DFT (r2SCAN) predicts that GaIn₂As₃ [P3m1] (remark: doubtful: the gap is so narrow that the bands may be crossed or inverted) has a calculated smallest direct gap of 0.059 eV. HSE06@PBE predicts that MoSnS₄ [P6̄m2] (under 1.5 GPa pressure) has a calculated smallest direct gap of 1.739 eV. HSE06@PBE gives CdSbInS₄ [I4̄] a calculated smallest direct gap of 1.970 eV. DFT (LDA) gives ordered RbBr₀.₅I₀.₅ [P4/mmm] a calculated smallest direct gap of 3.041 eV. HSE06@PBE gives Mg₃CTe [Pm3̄m] (biaxial ε∥ = +2.4%, (001) plane) a calculated smallest direct gap of 1.280 eV. GLLB-SC gives WMoTe4 [P-3m1] (-0.8% biaxial strain in the (0001) plane) a calculated smallest direct gap of 1.263 eV. DFT (r2SCAN) predicts that La₂SSe₂ [P6̄m2] (biaxial ε∥ = -1.2%, (101̄0) plane) has a calculated smallest direct gap of 1.842 eV. DFT (PBEsol) predicts that AlGa₅N₆ [P3m1] (under uniaxial strain of -0.5% in the [112̄0] direction) has a calculated smallest direct gap of 2.125 eV. revPBE+D3(BJ) gives Se [P3₁21] (biaxial ε∥ = -2.25%, (0001) plane) (remark: doubtful: the gap is so narrow that the bands may be crossed or inverted) a calculated smallest direct gap of 0.077 eV. In the lab, unstrained Se (P3221) shows a smallest direct gap of 1.95 eV (at an unstated temperature). TPSS predicts that V₂Ni₂BaO₈ [R3̄] has a calculated smallest direct gap of 1.432 eV. HSE06@PBE gives Ge₂BiSbS₅ [Cm] (under uniaxial strain of -1.5% in the [001] direction) a calculated smallest direct gap of 0.744 eV. HSE06@PBE predicts that ordered TlInI₀.₅Cl₀.₅Br [P4mm] (uniaxial [110] strain of -3.6%, laterally clamped) has a calculated smallest direct gap of 1.915 eV. HSE06@PBE gives ordered Ge₀.₅Si₀.₅O₂ [Ima2] (under 3 GPa pressure) a calculated smallest direct gap of 5.945 eV. rev-vdW-DF2 gives Ge₂Bi₂Te₅ [R3m] (biaxial ε∥ = -1%, (0001) plane) (remark: doubtful: the gap is so narrow that the bands may be crossed or inverted) a calculated smallest direct gap of 0.379 eV. HSE06@PBE gives ordered Sr₀.₅Ca₁.₅ZnN₂ [Amm2] (biaxial ε∥ = -0.75%, (001) plane) a calculated smallest direct gap of 1.799 eV. DFT (PBE) gives α-GeTe [R3m] (+1.5% (0001) biaxial strain, out-of-plane dimension fixed) a calculated smallest direct gap of 0.596 eV. HSE03 predicts that Be₄CdS₃Se₂ [R3m] has a calculated smallest direct gap of 2.928 eV. hybrid DFT (HSE06) gives Ga₂InScO₆ [R3] (biaxial ε∥ = +2.4%, (0001) plane) a calculated smallest direct gap of 4.150 eV. hybrid DFT (HSE06) gives an isolated sheet of BiSb₃Se₂Te₄ a calculated smallest direct gap of 1.329 eV. PBE0@PBE gives PbGe₅C₆ [P3m1] (at the lattice parameters of PbSi₅C₆) a calculated smallest direct gap of 3.118 eV. HSE06@PBE gives t-ZrO₂ (biaxial ε∥ = -1.5%, (001) plane) a calculated smallest direct gap of 6.301 eV. Measurements on ZrO2 (tetragonal, P42/nmc) find a smallest direct gap of 5.87 eV (film, nanostructure, 5 nm layers in Al2O3 nanolaminate, Al2O3 absorption subtracted, optical transmission and reflection). PBEsol0 predicts that Sc2Ge2Te5 [P-3m1] (at 2 GPa) has a calculated smallest direct gap of 1.540 eV. GLLB-SC gives ordered Cd₀.₅Zn₀.₅F₂ [Cmmm] (under 9 GPa pressure) a calculated smallest direct gap of 5.968 eV. HSE06@PBE predicts that Sn2GeSiO8 [P3] has a calculated smallest direct gap of 4.585 eV.